{"compound": "In3GaP3Sb", "space_group": "Amm2", "method": "PBEsol", "shear modulus (Hill average) [GPa]": 31.43, "Young's modulus (Hill average) [GPa]": 80.66, "Poisson's ratio (Hill average)": 0.283, "Vickers hardness (empirical estimate) [GPa]": 4.746, "longitudinal speed of sound in a polycrystal [km/s]": 4.557, "transverse speed of sound in a polycrystal [km/s]": 2.507}
{"compound": "B20 cobalt monosilicide", "space_group": "P2₁3, no. 198", "method": "LDA (VWN)", "computed band gap [eV]": 0.0}
{"compound": "NiAg8", "space_group": "I4/mmm", "system": "+4.5% shear strain between [001] and [100]", "method": "SCAN", "density of states within about 0.2 eV of the Fermi level [states/eV per atom]": 0.320}
{"compound": "NiIrSi", "space_group": "P4/nmm, no. 129", "method": "r²SCAN+rVV10", "density of states within about 0.2 eV of the Fermi level [states/eV per atom]": 0.772}
{"compound": "VSn2Pt2Se10", "space_group": "P-3m1", "method": "rev-vdW-DF2", "energy of formation [eV per atom]": -0.4}
{"compound": "Sn₄Ir₅Hf", "space_group": "P4/mmm, no. 123", "method": "LDA", "computed band gap [eV]": 0.0}
{"compound": "AgAlGeSe4", "space_group": "I-4", "method": "r2SCAN", "remark": "without LO-TO splitting", "top optical phonon [cm⁻¹]": 364}
{"compound": "Ni₅PtFe₂", "space_group": "Cmmm, no. 65", "system": "ε_biax = +0.5% in the (001) plane", "method": "PBEsol", "longest distance from Ni to its first shell of neighbours [Å]": 2.635, "strain normal to the (001) plane [%]": -0.600}
{"compound": "WRe₄Ta₂", "space_group": "C2/m, no. 12", "method": "HSE06", "density of states within about 0.2 eV of the Fermi level [states/eV per atom]": 0.517}
{"compound": "Si₅Ge₃Sn₂", "space_group": "Cm, no. 8", "system": "uniaxial ε_[001] = +1.5%, ε⊥ = 0", "method": "r2SCAN", "energy relative to the unstrained cell [meV/atom]": 2.432, "uniaxial stress, positive in tension [GPa]": 2.345}
{"compound": "Cu₂MgSiSe₄", "space_group": "Pmn2₁, no. 31", "system": "ε_biax = +4.5% in the (010) plane", "method": "r2SCAN", "volume [Å³ per atom]": 23, "observed": "unstrained Cu2MgSiSe4 (Pmn21): volume 21.98 Å³/atom (293 K, diffraction)"}
{"compound": "Cu₅AgNi₂", "space_group": "C2/m, no. 12", "system": "ε_biax = -2% in the (010) plane", "method": "PBEsol", "volume [Å³ per atom]": 12}
{"compound": "C₄H₈N₁₀S₈", "space_group": "P-1, no. 2", "method": "rVV10", "remark": "without LO-TO splitting", "top optical phonon [cm⁻¹]": 3235}
{"compound": "InMn₄Zr", "space_group": "F-43m, no. 216", "system": "tetrahedral spin order", "method": "HSEsol", "remark": "doubtful: it includes the strain energy of another functional's geometry", "energy relative to the parallel start [meV per Mn atom]": -63.33}
{"compound": "CuCo₄Ti", "space_group": "F-43m, no. 216", "method": "EAM (force field)", "shear modulus (Hill average) [GPa]": 61.50, "Young's modulus (Hill average) [GPa]": 162.5, "elastic constant C11 [GPa]": 214.2, "elastic constant C12 [GPa]": 119.9, "elastic constant C44 [GPa]": 73.48, "Poisson's ratio (Hill average)": 0.321}
{"compound": "Ag₃SO₃F₃", "space_group": "R3, no. 146", "method": "PBEsol", "remark": "doubtful: it relaxed to a cell whose proportions differ from the given one's by over 8%", "elastic constant C11 [GPa]": 28.95, "elastic constant C12 [GPa]": 38.89, "elastic constant C13 [GPa]": 23.71, "elastic constant C33 [GPa]": 30.98, "elastic constant C44 [GPa]": -2.00}